Task: estimate the r²SCAN0 result for SrNbNO2 (space group I4cm) (+1% uniaxial strain along [110]).
Answer: atomic volume 13.3 Å³/atom

Task: estimate the r²SCAN-L result for TiWCAs (space group P6₃mc).
Answer: atomic volume 13.4 Å³/atom

Q: What does hybrid DFT (HSE06) give for HgMg₂ZnSeTe₃ (space group Amm2)?
A: The atomic volume is 31.1 Å³/atom.

Q: What does SevenNet-l3i5 (machine-learned potential) give for HfMoSi₂C₄ (space group P3m1)?
A: The atomic volume is 12.7 Å³/atom.

Task: estimate the hybrid DFT (HSE06) result for W₃Cr₅ (space group P4/mmm).
Answer: atomic volume 13.0 Å³/atom

Task: estimate the DFT (r2SCAN) result for Ag₃C₃N₃Te₂S (space group Cm).
Answer: atomic volume 27.0 Å³/atom

Q: What does DFT-LDA give for CaZnGa₂Al (space group F222)?
A: The atomic volume is 18.0 Å³/atom.

Task: estimate the rVV10 result for HfSTe (space group P3̄m1).
Answer: atomic volume 26.7 Å³/atom

Q: What does rev-vdW-DF2 give for La2W4Pb3SiC2 (space group I4mm)?
A: The atomic volume is 20.0 Å³/atom.

Q: What does PET-OMAD-S (machine-learned potential) give for ZrPd2Au (space group Fmmm)?
A: The atomic volume is 16.3 Å³/atom.

Task: estimate the DFT (r2SCAN) result for Li4RaSb2 (space group R-3m).
Answer: atomic volume 25.8 Å³/atom

Task: estimate the PET-MAD-S 1.6 (machine-learned potential) result for Al5P2SbAs2 (space group C2).
Answer: atomic volume 23.1 Å³/atom

Q: What does HISS give for Y2In2Se (space group C2/m)?
A: The atomic volume is 25.8 Å³/atom.

Q: What does r²SCAN+rVV10 give for NiCu2Sn4 (space group C2/m) (+2% uniaxial strain along [001])?
A: The atomic volume is 18.8 Å³/atom.

Q: What does PET-OMat-S (machine-learned potential) give for SrAgAs (space group P-6m2)?
A: The atomic volume is 25.9 Å³/atom.
In the lab, SrAgAs (P63/mmc) shows a volume of 24.55 Å³/atom (diffraction).

Q: What does r²SCAN+rVV10 give for Cd₃GeI₈ (space group R3̄m) (-0.5% biaxial strain in the (0001) plane)?
A: The atomic volume is 35.7 Å³/atom.

Q: What does rigid-ion Morse (force field) give for Sr₃Ti₂SnO₉ (space group P3̄m1) (-2.4% uniaxial strain along [11-20])?
A: The atomic volume is 12.4 Å³/atom.

Task: estimate the DFT (r2SCAN) result for VCrPt₄ (space group Pmmm) (-1.5% uniaxial strain along [010]) (remark: doubtful).
Answer: atomic volume 14.6 Å³/atom

Task: estimate the DFT (r2SCAN) result for NaBaAgHfSe₄ (space group I4̄).
Answer: atomic volume 29.3 Å³/atom

Q: What does BEEF-vdW give for LiO₈ (space group Cm) (at 1.5 GPa)?
A: The atomic volume is 10.9 Å³/atom.

Task: estimate the HSE06+D3(BJ) result for C₂F₄S₂ (space group P2₁/c) (remark: doubtful: it relaxed to a cell whose proportions differ from the given one's by over 8%).
Answer: atomic volume 16.4 Å³/atom

Q: What does DFT-LDA give for Sn₂Ge₂S₃Se (space group Cm) (-1% biaxial strain in the (001) plane)?
A: The atomic volume is 21.6 Å³/atom.

Q: What does DFT (r2SCAN) give for MoB3 (space group R-3m)?
A: The atomic volume is 9.1 Å³/atom.

Q: What does rVV10 give for Hf3S2Se3Te (space group Cm)?
A: The atomic volume is 25.7 Å³/atom.